compound; symmetry; system; method; remark; result; expt.
orthorhombic Ge2PdPt; Pmn21; -; LDA (VWN); -; density of states within about 0.2 eV of the Fermi level 0.284 states/eV per atom; -
cubic InPrPt4; F-43m; biaxial ε∥ = +0.5%, (001) plane; MACE-MPA-0 (machine-learned potential); -; "energy relative to the unstrained cell 0.492 meV/atom; mean in-plane stress, positive in tension 0.816 GPa"; -
monoclinic GeO4Si; Cm; ordered Cm structure with 25% unlike-atom pairs; DFT-HSE06; doubtful: it includes the strain energy of another functional's geometry; energy relative to the Cm order with 75% unlike pairs 0.557 meV/atom; -
tetragonal HfNbO8VZr; I-4; under 6 GPa; HSEsol; -; largest spin moment on one atom 1.848 μB; -
Al3AsSb2; P3m1; -2% biaxial strain in the (10-10) plane; PET-OMAD-S (machine-learned potential); -; "energy relative to the unstrained cell 7.451 meV/atom; mean in-plane stress, positive in tension -2.230 GPa"; -
monoclinic Cu2InO4Sc; C2/m; -; DFT-PBEsol; -; lowest optical phonon at the zone centre (negative if imaginary) 59.94 cm⁻¹; -
monoclinic Pt2SSe3; Cm; biaxial ε∥ = +1.6%, (100) plane; PBE+D3(BJ); -; "lattice constant a 11.41 Å; lattice constant b 3.783 Å; lattice constant c 6.551 Å; density 9.438 g/cm³; mean distance to the nearest neighbour 2.483 Å; shortest distance from S to its first shell of neighbours 2.433 Å"; -
anti-CdI2-type Ag2O; -; biaxial ε∥ = +4.5%, (0001) plane; PET-MAD-S 1.6 (machine-learned potential); -; lowest optical phonon at the zone centre (negative if imaginary) 123.1 cm⁻¹; -
orthorhombic MoNbO5; Amm2; at the lattice parameters of VMoO5; DFT-HSE06; -; net magnetic moment 0.10 μB per atom; -
MoSeTe; Pm; +0.8% biaxial strain in the (001) plane; HSE06@PBE; -; theoretical smallest direct gap 1.302 eV; -
orthorhombic O4RuV; Cmmm; -; DFT (LDA); -; formation energy -2.07 eV per atom; -
tetragonal Co2Cu; I4/mmm; -; DFT (LDA); doubtful: it includes the strain energy of another functional's geometry; formation energy 0.85 eV per atom; -
TiTaC2; P4/mmm; -; PET-MAD-S 1.6 (machine-learned potential); -; formation energy -0.95 eV per atom; -
orthorhombic HfO8Ti2V; Cmmm; uniaxial [100] strain of +1.6%; r2SCAN+rVV10; -; net magnetic moment 0.08 μB per atom; -
HfNb2CN2; P3m1; +1.5% biaxial strain in the (0001) plane; DFT-r2SCAN; -; theoretical band gap 0.00 eV; -
SnGe2Si3N8; Pm; +3.6% biaxial strain in the (001) plane, other dimensions held; DFT-PBEsol; -; mean electron effective mass 0.30 electron masses; -
cubic O6SnSrTiZr; F-43m; -; DFT-r2SCAN; -; theoretical smallest direct gap 2.853 eV; -
anatase HfO2; -; biaxial ε∥ = -2%, (001) plane; PET-OMAD-S (machine-learned potential); -; "energy relative to the unstrained cell 9.534 meV/atom; mean in-plane stress, positive in tension -5.598 GPa"; -
tetragonal LaO4Ta; P-4m2; -; GW (G0W0 from PBE); -; theoretical smallest direct gap 3.635 eV; -
trigonal In2PSb; P3m1; uniaxially strained by +1.5% along [0001], zero transverse strain; B3LYP; doubtful: the k-mesh, or the interpolation on it, may be too coarse; theoretical smallest direct gap 0.529 eV; -
orthorhombic O4TiZr; Cmmm; -; GW (G0W0 from LDA); -; theoretical smallest direct gap 3.925 eV; O4TiZr (alloy, Pbcn): band gap = 3.65 eV (diffuse reflectance at room temperature)
rhombohedral CGeOSn; R3m; -; SevenNet-0 (machine-learned potential); -; volume 15.5 Å³ per atom; -
orthorhombic BaO6SrTi2; Amm2; biaxial ε∥ = +2.4%, (001) plane; rigid-ion Morse (force field); doubtful; lowest optical phonon at the zone centre (negative if imaginary) 102.3 cm⁻¹; -
Na2Li2TeSe3; P3m1; at 1 GPa; PBE+D3(BJ); -; volume 22.2 Å³ per atom; -
TaWN2; P3m1; -; DFT-r2SCAN; -; density of states within about 0.4 eV of the Fermi level 0.361 states/eV per atom; -
tetragonal Hf2LaNaO6; I-42m; -; DFT-PBEsol; -; lowest optical phonon at the zone centre (negative if imaginary) -116.5 cm⁻¹; -
trigonal AlInNSb; P3m1; -; DFT-PBEsol; doubtful; mean Fermi velocity 4.355 10⁵ m/s; -
monoclinic CdO2Sn; Cm; at the lattice parameters of SnGeO2; DFT-HSE06; -; theoretical smallest direct gap 1.857 eV; -
trigonal CSi; P3m1; -; DFT-PBE; -; volume 10.8 Å³ per atom; CSi (R3m): volume = 10.33 Å³/atom (diffraction)
monoclinic GeNiPt3Si3; Pm; biaxial ε∥ = +0.8%, (001) plane; DFT-PBE; -; "longest distance from Pt to its first shell of neighbours 2.981 Å; strain normal to the (001) plane -0.845 %"; -
monoclinic GeO8Ti3; C2; -; DFT-PBEsol; -; volume 23.4 Å³ per atom; -
tetragonal PdW; P4/mmm; -; DFT-PBE; -; "density 15.64 g/cm³; mean distance to the nearest neighbour 2.726 Å; lattice constant a 2.726 Å; lattice constant c 4.147 Å; mean distance from the W site to its 12 nearest neighbours 2.796 Å"; -